Simulation summary

Compound, Symmetry, Case, Theory, Remark, Result, lab value
OsSrNa2O6, Fm-3m, -, DFT (PBEsol), -, ΔEf -1.57 eV per atom, -
ordered Mg0.5Hg0.5O, R-3m, "ε_[1-100] = -1%, uniaxial", r2SCAN meta-GGA, -, calculated minimum direct band gap 2.740 eV, -
ordered Cd0.25Zn0.75O, R-3m, -, HSE06 hybrid DFT, -, calculated minimum direct band gap 1.944 eV, "Cd0.25Zn0.75O (alloy, P63mc): band gap 2.46 eV (film, near-band-edge luminescence)"
Cd2InPN4, Pmn21, -, DFT (PBEsol), without LO-TO splitting, highest-frequency Γ mode without LO–TO splitting 890 cm⁻¹, -
Ni5V, C2/m, -, r2SCAN meta-GGA, -, ΔEf -0.13 eV per atom, -
Mo4RhPt3, Amm2, -, r2SCAN meta-GGA, -, electron-phonon resistivity at 300 K 14.8 μΩ·cm, -
Zn5MgTe6, P3m1, -, PET-OMAD-S (machine-learned potential), -, V/N 28.8 A^3/atom, -
Ag2La2Ca2SeS5, Cm, -, DD-r2SCANH+SOC, -, calculated band gap Eg 2.12 eV, -